Within vdW-DF2, an As_V center in palmierite-type Sr3V2O8 (1 out of 4) is found to have a calculated largest spacing between adjacent energy levels near the Fermi level of 3.781 eV and a calculated ε(lowest unoccupied) − ε(highest occupied) of 3.781 eV. In experiments on undoped Sr3V2O8 (R-3m), the band gap is 3.45 eV (powder, 295 K, UV-visible diffuse reflectance).
A (11-20) film of MgTi3O6 (film thickness ~8 Å, plane indexed on the ordered lattice, C replacing the outermost O atoms) was studied in HISS, where its electron affinity (EA) equals 4.33 eV.
CaPd4Ga6 [P-6m2] was studied in PET-OMat-S (machine-learned potential), where its elastic stiffness c44 equals 29.85 GPa, its isotropic Poisson ratio (VRH) equals 0.416, its longitudinal acoustic velocity (polycrystalline average) equals 3.911 km s⁻¹, its S-wave velocity of the polycrystalline material equals 1.486 km s⁻¹ and its θD from the mean sound velocity equals 192.9 K.
A v_O[0] center (4-fold site) in KBO2 [R-3c] (48-atom supercell) was studied in HSEsol, where its calculated largest spacing between adjacent energy levels near the Fermi level equals 4.597 eV and its calculated ε(lowest unoccupied) − ε(highest occupied) equals 4.597 eV.
Mg2Rh2Al [P4/mbm] was studied in SevenNet-l3i5 (machine-learned potential), where its volume equals 16.8 A^3/atom.
CsRb4Br5(010) surface [Immm] (10.4 Å thick film) was studied in r2SCAN, where its specific surface energy equals 0.11 J/m².
SnTa2Te6 [P-1] was studied in r2SCAN+D3(BJ), where its lattice parameter a equals 3.760 Å, its b lattice parameter equals 8.127 Å, its c-axis length equals 9.078 Å, its calculated density equals 7.907 g/cm3, its ⟨dNN⟩ equals 2.817 Å and its average distance d_avg from Sn to the 6 nearest atoms equals 2.939 Å.
A v_Cu[0] center in Ag4CuIn [P4/mmm] (24-atom supercell) was studied in HISS, where its N(E) within ~0.4 eV of EF equals 0.256 states/eV per atom.
Within HSE12s, NaCl-type PuP is found to have a N(E) within ~0.4 eV of EF of 1.220 states/eV per atom, a spin polarization P close to the Fermi level of 97.04 % and a largest local magnetic moment (spin contribution) of 4.693 Bohr magnetons. Experiment gives PuP (Fm-3m) an ordered moment of 0.71 μB (for Pu).
Sc5MoN6(010) surface [C2/m] (9.3 Å thick film) was studied in r2SCAN, where its ⟨dNN⟩ equals 2.095 Å, its vertical distance between the film's topmost and bottommost nuclei equals 7.597 Å and its separation of the closest pair of atoms equals 1.986 Å.
Within PBEsol, EuZn2Sn2 [P4/nmm] is found to have a lattice parameter a of 4.528 Å, a c-axis length of 11.13 Å, a calculated density of 7.573 g/cm3, a ⟨dNN⟩ of 2.793 Å and a separation of the closest pair of atoms of 2.547 Å. Experimentally, it has a = 4.528, c = 11.37 Å (X-ray diffraction).
Mg3RhAl3Si2(10-10) surface [P-62m] (17.4 Å thick film) was studied in HSE06, where its N(E) within ~0.2 eV of EF equals 0.285 states/eV per atom.
An Al_Cu[0] center in LaCu2Al3 [P6/mmm] (72-atom host supercell, chemical potentials taken from the elemental phases) was studied in SOGGA (remark: doubtful: it includes the strain energy of another functional's geometry), where its formation energy equals 0.46 eV.
tetragonal Sr2FeReO6(100) surface (8.3 Å thick film) was studied in r2SCAN (remark: doubtful), where its E_vac − E_VBM equals 4.09 eV.
Within r2SCAN, RuCo2Al(110) surface [Fm-3m] (6.1 Å thick film) (remark: doubtful) is found to have an E_vac − EF of 4.82 eV.
Within OFR2, CsBr3 [R-3m] is found to have a calculated largest spacing between adjacent energy levels near the Fermi level of 2.051 eV and a calculated ε(lowest unoccupied) − ε(highest occupied) of 2.051 eV.
A Sn_Si center in β-MoSi2 [P6222] (with 5.56% tin) was studied in HSE06, where its calculated largest spacing between adjacent energy levels near the Fermi level equals 0.463 eV and its calculated ε(lowest unoccupied) − ε(highest occupied) equals 0.463 eV.
Within PBEsol+DMFT, NiHfAs2(100) surface [P4/nmm] (7.6 Å thick film) is found to have a largest screened d-shell local moment in the paramagnetic phase of 0.098 Bohr magnetons, a largest instantaneous d-electron local moment of 0.995 Bohr magnetons and a quasiparticle mass renormalisation of 1.182.
Within r2SCAN-L, a v_Co[0] center in MgCoB [P4/nmm] (24-atom host supercell, chemical potentials taken from the elemental phases) (remark: doubtful: it includes the strain energy of another functional's geometry) is found to have a formation energy of 2.40 eV.
Within HSE06, a v_N[0] center (site 5 of 8) in Sc2InAl5N8 [Pm] (32-atom host supercell, chemical potentials taken from the elemental phases) (remark: doubtful: it includes the strain energy of another functional's geometry) is found to have a formation energy of 2.78 eV.
Hf4NbC2N3 [Cm] was studied in vdW-DF3-opt1 (remark: doubtful: it includes the strain energy of another functional's geometry), where its E_form equals -1.57 eV atom⁻¹.
Mg2Zn3STe4(11-20) surface [R3m] (8.6 Å thick film) was studied in HSEsol, where its calculated Eg^dir equals 2.796 eV.
Within PBEsol, Ta4Co3Ru5Al4 [P-43m] is found to have a net spin moment of 0.18 μB per atom.
Within HSE06, W2Cr [I4/mmm] is found to have a N(E) within ~0.2 eV of EF of 0.365 states/eV per atom and a Fermi-surface average of vF of 7.394 10⁵ m/s.